Computed values

formula & symmetry & case & theory & remark & maximum zone-center phonon frequency (no LO-TO splitting) [cm^-1] & experimental value \\
\hline
Pb3Zn2STe4 & #8 & - & PET-MAD-S 1.6 (machine-learned potential) & without LO-TO splitting & 276 & - \\
ZrV2C2 & #166 & - & HSE06 & without LO-TO splitting & 643 & - \\
Li2CdSnS4 & I-42m & - & PBEsol+D3(BJ) & without LO-TO splitting & 448 & - \\
La2Mn2O3Se2 & #139 & - & PBEsol & without LO-TO splitting & 448 & - \\
Ca3Sc2O6 & #139 & - & vdW-DF2 & without LO-TO splitting & 684 & - \\
BaSrCdTeO6 & Cm & - & SevenNet-0 (machine-learned potential) & without LO-TO splitting & 672 & - \\
Na2GeBr2Cl2 & #65 & +1% uniaxial strain along [010] & r2SCAN & without LO-TO splitting & 210 & - \\
AgZn2AlTe4 & #121 & at 1.5 GPa & HSE06 & without LO-TO splitting & 326 & - \\
vanadium monosulfide (VS) & #187 & - & PET-OMAD-S (machine-learned potential) & without LO-TO splitting & 409 & - \\
Ta2TiCo9 & #164 & -3% biaxial strain in the (0001) plane & r2SCAN & without LO-TO splitting & 342 & - \\
AcF2I & #164 & -0.8% uniaxial strain along [1-100] & HSE06+D3(BJ) & without LO-TO splitting & 339 & - \\
AlBiO3 & #12 & +2% biaxial strain in the (001) plane & SevenNet-0 (machine-learned potential) & without LO-TO splitting & 602 & - \\
KLiSnS2 & C2/m & at 1 GPa & r2SCAN & without LO-TO splitting & 471 & - \\
TaRu5Si4 & P4/mmm & +0.75% biaxial strain in the (110) plane & SevenNet-0 (machine-learned potential) & without LO-TO splitting & 349 & - \\
Nb2Mn3Ge & #166 & - & MACE-MPA-0 (machine-learned potential) & without LO-TO splitting & 259 & - \\
YGaAl2N4 & #25 & - & PBEsol & without LO-TO splitting & 699 & - \\
BiTeF & #186 & - & r²SCAN+D3(BJ)-ATM & without LO-TO splitting & 216 & - \\
Ti3Ir2NiAl3 & #189 & - & r2SCAN & without LO-TO splitting & 378 & - \\
RbKPtF6 & #149 & - & HSE06 & without LO-TO splitting & 599 & - \\
1T-tantalum disulfide & - & +3.6% uniaxial strain along [11-20], other dimensions held & optB88-vdW & without LO-TO splitting & 359 & unstrained TaS2 (2H, P63/mmc): highest zone-centre phonon 404 cm⁻¹ (single crystal, 300 K, Raman spectroscopy) \\
Li7O2Cl3 & I4/mmm & at 3 GPa & r2SCAN & without LO-TO splitting & 643 & - \\
rhombohedral perovskite lanthanum gallate & - & +1.2% biaxial strain in the (0001) plane & PBEsol & without LO-TO splitting & 675 & - \\
Sc3GeSe2 & #71 & +3% uniaxial strain along [100], other dimensions held & HSE12 & without LO-TO splitting & 263 & - \\
spinel cadmium indate & #227 & +2% biaxial strain in the (110) plane, other dimensions held & r2SCAN & without LO-TO splitting & 568 & - \\
NiAuBi3 & P21/m & - & r2SCAN & without LO-TO splitting & 204 & - \\
MgCd2S3 & #164 & -1.5% biaxial strain in the (0001) plane & PBEsol & without LO-TO splitting & 326 & - \\
In3Ga2Al2P7 & R3m & - & PET-OMAD-S+D3(BJ) (machine-learned potential) & without LO-TO splitting & 459 & - \\
IrRhCdGa & #216 & - & r2SCAN & without LO-TO splitting & 210 & - \\
CuPS3 & #136 & +2.4% uniaxial strain along [001] & r2SCAN & without LO-TO splitting & 567 & - \\
Pd3Cu2Ge & #65 & - & PET-MAD-S 1.6 (machine-learned potential) & without LO-TO splitting & 211 & - \\
TaRuCo & P63/mmc & - & HSE06 & without LO-TO splitting & 285 & - \\
LaCuSe2 & #51 & - & MACE-MPA-0 (machine-learned potential) & without LO-TO splitting & 297 & - \\